Formula & Symmetry & System & Functional & Remark & V/N [A^3/atom] & measured \\
\hline
Bi2O2Te & I4/mmm & - & MACE-MPA-0 (machine-learned potential) & - & 20.6 & - \\
orthorhombic Zr₃CuAs & Cmcm, no. 63 & - & BEEF-vdW & - & 20.6 & - \\
tetragonal WS₃ & P-42₁m, no. 113 & - & GGA-PBEsol & - & 25.0 & - \\
ZnAl4P4S & R3m & - & GGA-PBEsol & - & 20.2 & - \\
tetragonal Sn₂CrTe₂F₂ & P-4m2, no. 115 & +1.5% biaxial strain parallel to (001) & r²SCAN & not the ground state & 23.6 & - \\
tetragonal MgHg₈ & I4/mmm, no. 139 & - & GGA-PBEsol & - & 22.6 & - \\
monoclinic ordered AgSbSe₀.₅S₂.₅ & Cm, no. 8 & at a pressure of 1.5 GPa & GGA-PBEsol & - & 23.2 & - \\
rhombohedral ordered PbSi₀.₂₅Ge₀.₇₅ & R3m, no. 160 & - & r²SCAN & - & 30.1 & - \\
tetragonal ScCu₂Zn & P4/mmm, no. 123 & - & BEEF-vdW & - & 15.5 & - \\
monoclinic Ba₂WAuO₆ & C2/m, no. 12 & - & r²SCAN & - & 15.2 & - \\
cubic TaZn₇ & Fm-3m, no. 225 & +1.5% strain applied along the [111] axis & GGA-PBEsol & - & 14.6 & - \\
rhombohedral Mg₃VNi₄ & R-3m, no. 166 & - & SevenNet-0 (machine-learned potential) & - & 13.4 & - \\
trigonal Ga₅AlP₄Sb₂ & P3m1, no. 156 & - & GGA-PBEsol & - & 22.8 & - \\
C28H24N2O4S4 & P-1 & at 2 GPa & SevenNet-l3i5+D3(BJ) (machine-learned potential) & - & 8.9 & C28H24N2O4S4 (P-1) at ambient pressure: volume 10.78 Å³/atom (296 K, diffraction) \\
orthorhombic Co₂S & Cmcm, no. 63 & at a pressure of 2 GPa & rev-vdW-DF2 & - & 13.3 & - \\
V8N & P42/mnm & - & r²SCAN & - & 12.4 & - \\
Pd4Au2Ag3 & C2/m & - & r²SCAN & - & 16.2 & - \\
AlB2-type ZrB₂ & - & +1% strain applied along the [0001] axis & MS-PBEl & - & 10.3 & unstrained ZrB2 (P6/mmm): volume 10.18 Å³/atom (diffraction) \\
KMg4Bi3 & R-3m & - & MACE-MPA-0 (machine-learned potential) & - & 33.5 & - \\
orthorhombic Pt₁₀SnPb & Pmmm, no. 47 & - & r²SCAN & - & 16.2 & - \\
C2H6Br5SeTa & Cmc21 & -0.8% biaxial strain in the (100) plane & rVV10 & - & 19.4 & - \\
orthorhombic HfPt₆Ag & Amm2, no. 38 & - & MACE-MPA-0 (machine-learned potential) & - & 16.2 & - \\
orthorhombic TiSe₃ & Cmcm, no. 63 & +2.4% biaxial strain parallel to (010) & r2SCAN+D3(BJ) & - & 22.7 & - \\
monoclinic Ca₃WO₆ & P2₁/c, no. 14 & +1.2% strain applied along the [100] axis & GGA-PBEsol & - & 12.8 & unstrained Ca3WO6 (P21/c): volume 12.91 Å³/atom (diffraction) \\